DFT results

| compound | symmetry | system | method | remark | result | experiment |
|---|---|---|---|---|---|---|
| alpha-SnS | Pnma | (010) surface, 4.0 Å film | GGA-PBE | - | mean distance to the nearest neighbour 2.567 Å; distance between the film's outermost nuclei 1.855 Å; shortest distance between two atoms 2.567 Å | - |
| vacancy-ordered double perovskite Cs2SnCl6 | Fm-3m | (111) surface, 11.9 Å film | GGA-PBEsol | - | electron affinity 4.08 eV | - |
| AuAgSn2 | P-3m1 | (10-10) surface plane, 3.7 Å film | LDA | - | density of states within about 0.2 eV of the Fermi level 0.491 states/eV per atom | - |
| vacancy-ordered double perovskite Rb2TeCl6 | - | neutral Cl interstitial, 36-atom cell | PBEsol0 | doubtful | calculated widest gap near the Fermi level 2.637 eV | undoped Rb2TeCl6 (Fm-3m): optical gap = 2.38 eV (300 K, diffuse reflectance) |
| CoCrSi2 | P21 | (100) surface, 13.7 Å film | GGA-PBE | - | mean distance to the nearest neighbour 2.292 Å; distance between the film's outermost nuclei 12.77 Å; shortest distance between two atoms 2.215 Å | - |
| Ba3HfTi2O9 | Cm | neutral Ba vacancy defect (site 1 of 3), 30-atom cell | GGA-PBEsol | - | calculated gap between filled and empty levels 0.000 eV | - |
| TaMoCN | P3m1 | (11-20) surface plane, 8.8 Å film | revPBE | - | work function 3.79 eV | - |
| TiSiO4 | Cmmm | (1 0 0) surface plane, 9.4 Å film | r²SCAN | - | ionization potential 7.79 eV | - |
| Sr2RuNbO6 | I4/m | (1 0 0) surface plane, 11.1 Å film | GGA-PBEsol | - | density of states within about 0.2 eV of the Fermi level 0.323 states/eV per atom; spin polarisation near the Fermi level -82.91 %; largest spin moment on one atom 0.596 μB | - |
| Y3InN4 | I4/mmm | Pb substituting for In, 1 in 4 | GGA-PBEsol | - | substitution energy 1.31 eV | - |
| ScTaO4 | Cmc2_1 | - | r²SCAN | - | calculated band gap 3.94 eV | - |
| In3PAs2 | Imm2 | (0 1 0) surface plane, 12.7 Å film | HSE | - | calculated smallest direct gap 1.591 eV | bulk In3PAs2 (alloy, F-43m): band gap = 0.7 eV (0 K, transmission edge and photoluminescence) |
| ordered MnSi0.75Ge0.25 | R3 | As-for-Si substitution, 16.7% As | GGA-PBEsol | - | lattice constant a 6.389 Å; lattice constant c 7.896 Å; mean distance from the doped site to its 13 nearest neighbours 2.621 Å; change in volume per atom 1.203 % | - |
| Mn4Al11 | P-1 | Cr-for-Mn substitution (site 1 of 2), 1 in 8 | BLYP | doubtful: the moment doesn't fit the electron count, so bands are partly filled on this k-mesh | net spin moment of the cell 3.109 μB; largest spin moment on one atom 1.187 μB | - |
| InSe | R3m | free-standing 2D crystal, 1 layer | GGA-PBE | - | electron effective mass 0.19 m_e | - |
| 2H-GaP | - | (11-20) surface plane, 7.7 Å film | rSCAN | doubtful: it includes the strain energy of another functional's geometry | surface energy 0.79 J/m2 | GaP (F-43m): surface energy = 2 J/m² (single crystal, (111) face, indentation bend fracture) |
| ordered Sc0.75In0.25N | Pmmm | - | r²SCAN | - | lattice constant a 3.224 Å; lattice constant b 4.557 Å; lattice constant c 6.417 Å | - |
| RuRh2PtAl4 | P4mm | - | GGA-PBE | - | density of states within about 0.4 eV of the Fermi level 0.276 states/eV per atom | - |
| CuGaS2 | Cm | I substituting for S (next to 3 Cu and 1 Ga), under -1% of biaxial strain in the (10-10) plane, 1 in 16 | GGA-PBE | - | lattice constant a 6.851 Å; lattice constant b 3.762 Å; lattice constant c 6.166 Å; mean distance from the doped site to its 4 nearest neighbours 2.741 Å; change in volume per atom 3.087 % | - |
| MoPI | P6_3mc | free-standing 2D crystal, 2 layers | r²SCAN | doubtful | work function 3.32 eV | - |
| 3R-NbS2 | R3m | sheet, 1 layer | LDA | doubtful: it includes the strain energy of another functional's geometry | formation energy -1.17 eV/atom | - |
| ZnSe | - | - | GGA-PBEsol | - | lattice constant a 5.638 Å; density 5.350 g/cm³; mean distance to the nearest neighbour 2.441 Å; shortest distance between two atoms 2.441 Å | a = 5.67 Å (zincblende, 300 K), density = 5.26 g/cm³ (cubic) |
| LuYIr6BC3 | P-6m2 | - | RPBE | - | formation energy -0.10 eV/atom | - |
| HfZr2TiS8 | C222 | - | GGA-PBEsol | - | formation energy -1.39 eV/atom | - |
| Bi2Te3 | R-3m | - | SevenNet-0+D3(BJ) (machine-learned potential) | - | volume 33.5 Å³/atom | volume = 33.87 Å³/atom (diffraction) |
| Rh | - | slab model of the (111) surface, about 9 Å thick | WC | - | density of states within about 0.2 eV of the Fermi level 1.622 states/eV per atom | - |
| W3MoSSe7 | P3m1 | Ta-for-W substitution (site 3 of 3), 1 in 9 | PET-OMat-S (machine-learned potential) | doubtful: it includes the strain energy of another functional's geometry | substitution energy -0.72 eV | - |
| cubic BAs | - | (1 1 0) surface plane, 16.9 Å film | GGA-PBE | - | ionization potential 5.05 eV | - |
| CoNiSi4 | P4/mmm | - | GGA-PBE | - | density of states within about 0.2 eV of the Fermi level 0.179 states/eV per atom | - |
| Li5TiP3 | P-1 | neutral Ti vacancy, 36-atom cell | GGA-PBEsol | - | mean outward shift of the defect site's first shell of neighbours 0.413 Å; largest shift of a host atom 0.602 Å | - |
| SrPd2Ge2 | I4/mmm | - | r²SCAN | - | lattice constant a 4.402 Å; lattice constant c 10.28 Å; density 7.432 g/cm³; mean distance to the nearest neighbour 2.697 Å; shortest distance between two atoms 2.525 Å | a = 4.422, c = 10.131 Å (ThCr2Si2 type, polycrystal, powder X-ray diffraction) |
| InBi | P4/nmm | - | GGA-PBE | - | volume 31.1 Å³/atom | volume = 29.88 Å³/atom (diffraction) |